SrO₆Br₂ (C2/c) / rMGGAC / calculated Eg (direct): 4.934 eV
Cd₆MnTe₇ (R3m) / MACE-MPA-0 (machine-learned potential) / cell volume per atom: 36.3 Å³ per atom
Sc₃S₂ (R-3m) / SCAN / calculated energy gap: 0.00 eV
C₂₂H₁₈Cl₂N₂Pd (P-1), at 6 GPa / SevenNet-l3i5+D3(BJ) (machine-learned potential) / cell volume per atom: 7.8 Å³ per atom [experiment: C22H18Cl2N2Pd (P-1) at ambient pressure: volume = 10.53 Å³/atom (200 K, diffraction)]
Cu₂ZnGeS₂Te₂ (C2) / SevenNet-l3i5 (machine-learned potential) / softest optical mode frequency at q = 0 (negative if unstable): 57.27 cm-1
Hf₃Ga₂ (P4/mbm), in the unit cell of Hf₃Si₂ / SevenNet-l3i5 (machine-learned potential) / second-order elastic constant C44: 58.87 GPa / νH: 0.375 / polycrystalline longitudinal elastic wave velocity vl: 4.319 km s⁻¹ / transverse sound velocity vt of the polycrystalline aggregate: 1.931 km s⁻¹ / Debye temperature (elastic): 246.8 K
Dy₄SiSe₃ (I4/mmm) / r2SCAN+SOC / magnetic moment per atom: 2.30 μB per atom
VCuTe₂ (P2₁/m), 90° spiral magnetic order / LDA / magnetic moment per atom: 0.00 μB per atom
Fe₅Pt₆Ni (Cmmm) / PBEsol / DOS within ~0.4 eV of EF: 0.839 states/eV per atom / spin polarisation near the Fermi level: -39.71 % / maximum local spin moment: 3.038 μB
LaAg₂SbO₂Se₂ (P4mm) / SevenNet-0 (machine-learned potential) / E_f: -1.29 eV per atom
Al₄SbSe₃ (I4/mmm) / MACE-MPA-0 (machine-learned potential) / softest optical mode frequency at q = 0 (negative if unstable): 38.17 cm-1
Fe2Zn3Ge (P63/mmc) / SevenNet-l3i5 (machine-learned potential) / compression modulus: 143 GPa
Ag2VGaO4 (C2/m) / PBEsol / mean distance between the vanadium site and the 6 closest atoms: 2.001 angstrom
KYIn₂Cl₆ (R3), +1.5% shear deformation between [1-100] and [0001] / SCAN (remark: doubtful) / electron effective mass: 0.97 m0
C14H12O8S4 (P-1), at 1.5 GPa / DD-r2SCANH / calculated energy gap: 2.39 eV
AgHg₂GaS₄ (I-42m) / r²SCAN / cell volume per atom: 23.8 Å³ per atom
rutile SnO2 (P42/mnm), +1.5% shear strain between [110] and [001] / PET-OMat-S (machine-learned potential) / strain energy Es: 0.778 meV atom⁻¹ / τ_shear: 1.300 GPa
Ag₄InGaB₂S₈ (C2) / MACE-MPA-0 (machine-learned potential) / compression modulus: 65 GPa
Pb₂CdZnSe₄ (P3m1) / PET-MAD-S 1.6 (machine-learned potential) / E_f: -0.60 eV per atom
zinc metagermanate (Amm2) / evGW@r2SCAN / calculated Eg (direct): 4.939 eV
CsNa2Sb (Fm-3m) / PBEsol+D3 / reciprocal of the direction-averaged inverse hole effective mass: 0.214 m0 / G_VRH: 10.89 GPa / isotropic Young's modulus in the Voigt–Reuss–Hill (VRH) scheme: 27.56 GPa / second-order elastic constant C11: 41.06 GPa / second-order elastic constant C12: 8.85 GPa
Rb₂K₂HgP₂ (R-3m) / BEEF-vdW / calculated energy gap: 0.76 eV
half-Heusler LuNiSb / AM05+U / cell volume per atom: 19.2 Å³ per atom [experiment: volume = 20.04 Å³/atom (diffraction)]
Sr₂Ca₂Sb₂Se (I4/mmm), in the unit cell of Ba₂Ca₂Sb₂Se / WC / electron effective mass: 0.10 m0